Computed values

[PET-MAD-S 1.6 (machine-learned potential)] monoclinic In2GaAl2P5 [#8]: K_0 = 73 GPa
[PET-MAD-S 1.6 (machine-learned potential)] trigonal NaLiTa2O4 [#164]: K_0 = 146 GPa
[rigid-ion Morse (force field)] ZnZrO3 [R3c]: K_0 = 180 GPa
[DFT-PBEsol] hexagonal VN [#194]: K_0 = 351 GPa; vs observed: VN (Fm-3m): bulk modulus 268 GPa (single crystal, film, Voigt-Reuss-Hill average of measured single-crystal elastic constants)
[PBE+D4] tetragonal In2PSb [#115]: K_0 = 51 GPa
[DFT-PBEsol] tetragonal Sr2HfPbO6 [#123]: K_0 = 150 GPa
[rev-vdW-DF2] tetragonal Zn2SeS [#115]: K_0 = 65 GPa
[PET-OMat-S (machine-learned potential)] CoPdGeSi [Pm]: K_0 = 152 GPa
[DFT-PBEsol] orthorhombic In3GaAs3P [#38]: K_0 = 61 GPa
[PET-MAD-S 1.6 (machine-learned potential)] NaCl-type InAs: K_0 = 62 GPa; vs observed: bulk modulus 40.6 GPa (6-coordinate, high-pressure phase)
[PET-OMat-S (machine-learned potential)] tetragonal TaVRh2 [#123]: K_0 = 222 GPa
[PET-MAD-S 1.6 (machine-learned potential)] tetragonal LaPtAl3 [#107]: K_0 = 80 GPa
[PET-OMat-S (machine-learned potential)] BaEuNi4P4 [C2/m]: K_0 = 72 GPa
[MACE-MPA-0 (machine-learned potential)] NbVN2 [Cm]: K_0 = 316 GPa
[SCAN] cubic Li3Bi [#225] (remark: doubtful: the result may have an error that comes from the set-up or the analysis): K_0 = 33 GPa
[Stillinger-Weber (force field)] tetragonal Cd2ZnTe3 [#119]: K_0 = 46 GPa